{"compound": "AgNaSe", "space_group": "P4/nmm, no. 129", "method": "r²SCAN", "V/N [Å³/atom]": 23}
{"compound": "Na4FeO3", "space_group": "Cmc21", "measured": "Na4FeO3 (Cc): volume = 14.99 Å³/atom (diffraction)", "method": "r²SCAN", "V/N [Å³/atom]": 16}